Ba₂TlNbO₆ (barium thallium niobium oxide) (C2/m, monoclinic); r2SCANh; calculated direct band gap: 3.642 eV
Ta-Co-Ni compound TaCoNi₂ (Pmmn, orthorhombic); MS-B86bl; DOS within ~0.2 eV of E_F: 0.600 states/eV per atom
NaPbCoH₆ (sodium lead cobalt hydride) (Cm, monoclinic); r2SCANh; calculated bandgap: 2.48 eV
LaCoGe (lanthanum cobalt germanide) (P4/nmm, tetragonal), biaxially strained by -1.5% in the (001) plane; DFT-HSE06; DOS within ~0.2 eV of E_F: 0.488 states/eV per atom; DOS spin polarization near E_F: -6.71 %; maximum site-projected spin moment: 0.884 Bohr magnetons
PtIn7 (Fm-3m); vdW-DF-cx (remark: doubtful: it includes the strain energy of another functional's geometry); heat of formation: 0.06 eV per atom
Co-Pt-Ni compound Co₂Pt₂Ni₃ (C2/m, monoclinic), uniaxial strain ε = +0.8% along [010]; EAM (force field); average volume per atom: 11.8 Å³/atom
Se₇Si₂Y₂ (C2/m, monoclinic); DFT (LDA) (remark: doubtful: the gap is so narrow that the bands may be inverted); m_e*: 0.30 m0
BeCd₅S₂Te₄ (P3m1, trigonal); DFT-PBEsol; bulk elastic modulus: 48 GPa
MnTe (P42/mnm); rMS-RPBEl (remark: not the ground state); maximum site-projected spin moment: 4.474 Bohr magnetons [experiment: MnTe (hexagonal NiAs type, P63/mmc): ordered moment 4.8 μB (for Mn, neutron diffraction)]
Ta-Ru-Ga compound Ta₃Ru₃Ga₂ (R3m, rhombohedral); DFT-r2SCAN; heat of formation: -0.36 eV per atom
As₄CdFeGe₂ (I-4, tetragonal); DFT-PBEsol; DOS within ~0.2 eV of E_F: 0.553 states/eV per atom; DOS spin polarization near E_F: -16.48 %; maximum site-projected spin moment: 2.335 Bohr magnetons
Mn₄P₃ (manganese phosphide) (C2/m, monoclinic); PET-OMat-S (machine-learned potential); G_Hill: 74.51 GPa; VRH Young's modulus: 188.7 GPa; VRH Poisson's ratio: 0.266; aggregate compressional wave velocity V_P: 6.155 km/s; isotropic aggregate V_S: 3.475 km/s; Debye temperature from elastic constants: 502.4 K
h-PRuZr (P-62m, hexagonal), biaxially strained by -0.5% in the (11-20) plane; DFT-r2SCAN; strain energy E_s: 0.893 meV per atom; mean in-plane normal stress in the tension-positive convention: -1.886 GPa
RuSe2 (P63/mmc); DFT (LDA) (remark: doubtful: it includes the strain energy of another functional's geometry); relative energy (pyrite phase = 0): 385.8 meV per atom
La2HfRh4Pb3 (P-4m2); BEEF-vdW; average volume per atom: 23.6 Å³/atom
Ag₃P₁₁ (silver phosphide) (Cm, monoclinic), (100)-plane biaxial strain: +2%, cell clamped out of plane; DFT-PBEsol; optical absorption threshold at 10 per micron: 1.683 eV; optical reflectance for 589 nm light: 42.82 %; refractive index n (λ = 589 nm): 4.421; Im(ñ) at 589 nm: 1.242; refractive index n (λ = 193 nm): 1.704; Im(ñ) at 193 nm: 2.291
ZrCrN₂ (zirconium chromium nitride) (P-6, hexagonal); DFT-PBEsol; DOS within ~0.4 eV of E_F: 0.451 states/eV per atom
AtI₇Sn₄ (Cm, monoclinic); HSE12; m_e*: 0.31 m0
CNVZr (R3m, rhombohedral), uniaxial strain ε = +1% along [0001]; TPSS; average volume per atom: 10.7 Å³/atom
V-Mn-Fe-Mg compound VMnFeMg (F-43m, cubic); MACE-MPA-0 (machine-learned potential); heat of formation: 0.14 eV per atom
Ba₃C (barium carbide) (Cmme, orthorhombic); MACE-MPA-0 (machine-learned potential) (remark: doubtful: it relaxed to a cell whose proportions differ from the given one's by over 8%); wavenumber of the lowest-lying optical phonon at the Brillouin zone centre (negative if imaginary): -33.64 1/cm
C₆H₁₀O₆ (C2, monoclinic), at a pressure of 2 GPa; ωB97X; calculated direct band gap: 11.52 eV
Pt-Au-Sn compound Pt₂AuSn₄ (R-3m, rhombohedral); DFT-r2SCAN; heat of formation: -0.42 eV per atom
CHf₄O (I4₁md, tetragonal); DFT-r2SCAN; average volume per atom: 15.7 Å³/atom